Calculated properties

We ran PBE+D3(BJ) on LiHgP (F-43m) and found that its bulk modulus is 59 GPa.

We ran r²SCAN+D3(BJ)-ATM on orthorhombic In3GaAs3Bi (Amm2, no. 38) and found that its bulk modulus is 53 GPa.

We ran MACE-MPA-0 (machine-learned potential) on monoclinic Hg3S2Se (Cm, no. 8) and found that its bulk modulus is 44 GPa.

When trigonal Al3PAs2 (P3m1, no. 156) (on the lattice of Ga3PAs2) is calculated with GFN1-xTB (tight binding), the bulk modulus is 42 GPa.

When orthorhombic Al2Ag3Co3 (Fmmm, no. 69) is calculated with EAM (force field), the bulk modulus is 144 GPa.

When rhombohedral HfMg2GeO6 (R3, no. 146) is calculated with SevenNet-l3i5 (machine-learned potential), the bulk modulus is 147 GPa.

When Se (hexagonal, P3121) is measured, the bulk modulus is 9.1 GPa (298 K). When Se (Pm-3m) is calculated with LDA, the bulk modulus is 88 GPa.

When BiAl3O6 (R3) is calculated with PBE, the bulk modulus is 172 GPa.

When Al4As3Sb (R3m) is calculated with PET-OMAD-S+D3(BJ) (machine-learned potential), the bulk modulus is 66 GPa.

We ran MACE-MPA-0 (machine-learned potential) on rhombohedral Co3PtSiS2 (R-3m, no. 166) and found that its bulk modulus is 114 GPa.

When Fe3Co4Pt5 (Pmmm) is calculated with MACE-MPA-0 (machine-learned potential), the bulk modulus is 214 GPa.

When orthorhombic VHfP2 (Imm2, no. 44) is calculated with MACE-MPA-0 (machine-learned potential), the bulk modulus is 151 GPa.

We ran PBEsol on tetragonal Zr2N2O (I4/mmm, no. 139) and found that its bulk modulus is 157 GPa.

When tetragonal AgNaBr2 (P4/mmm, no. 123) is calculated with BLYP, the bulk modulus is 26 GPa.

We ran PET-OMat-S (machine-learned potential) on cubic AlPtMo6 (Pm-3, no. 200) and found that its bulk modulus is 217 GPa.

We ran LDA on monoclinic ordered In2S2.5Se0.5 (C2, no. 5) and found that its bulk modulus is 83 GPa.

In the lab, Y2O3 (C2/m) shows a bulk modulus of 159 GPa (powder, pressure-volume equation of state). We ran PBE on monoclinic Y2O3 (C2/m) and found that its bulk modulus is 142 GPa.

Measurements on Pt (Fm-3m) find a bulk modulus of 278.3 GPa (fcc). We ran PBE on Pt (Fm-3m) and found that its bulk modulus is 249 GPa.

We ran PET-MAD-S 1.6 (machine-learned potential) on monoclinic HfTi2CN2 (C2/m, no. 12) and found that its bulk modulus is 241 GPa.

When MnCoNiAl (P4mm) is calculated with SevenNet-l3i5 (machine-learned potential), the bulk modulus is 177 GPa.

We ran MACE-MPA-0 (machine-learned potential) on Ca3Sr (Pm-3m) and found that its bulk modulus is 16 GPa.

We ran PET-OMAD-S (machine-learned potential) on rhombohedral ordered Cd0.4Zn0.6S0.8Se0.2 (R3m, no. 160) and found that its bulk modulus is 65 GPa.

When triclinic ordered HgS0.5Se0.25Te0.25 (P1, no. 1) (P1 order with 58% unlike pairs) is calculated with Stillinger-Weber (force field), the bulk modulus is 56 GPa.

When fluorite-type VH2 is calculated with PET-OMat-S (machine-learned potential), the bulk modulus is 172 GPa.

When Ba2GaSbO6 (P4/mmm) is calculated with r²SCAN, the bulk modulus is 147 GPa.

We ran SevenNet-0+D3(BJ) (machine-learned potential) on rhombohedral ordered Li0.5Na0.5TaO3 (R3, no. 146) and found that its bulk modulus is 117 GPa.

Measurements on InSb (F-43m) find a bulk modulus of 46.5 GPa (300 K, from single-crystal elastic constants). When wurtzite InSb (started as wurtzite) is calculated with PBE+D4, the bulk modulus is 42 GPa.

When monoclinic ordered Ga0.5Al0.5Sb0.75As0.25 (Cm, no. 8) is calculated with SevenNet-0 (machine-learned potential), the bulk modulus is 48 GPa.

When monoclinic ZnCoO2 (Cm, no. 8) is calculated with rigid-ion Morse (force field), the bulk modulus is 133 GPa.

Experimentally, HgTe (F-43m) has a bulk modulus of 47.59 GPa. We ran r²SCAN on cinnabar-type HgTe and found that its bulk modulus is 14 GPa.

As measured, Ge (diamond, Fd-3m) has a bulk modulus of 75.2 GPa (300 K). We ran GFN1-xTB (tight binding) on orthorhombic Ge (Cmcm, no. 63) and found that its bulk modulus is 61 GPa.

We ran PET-OMat-S (machine-learned potential) on BaPtBi (P213) and found that its bulk modulus is 47 GPa.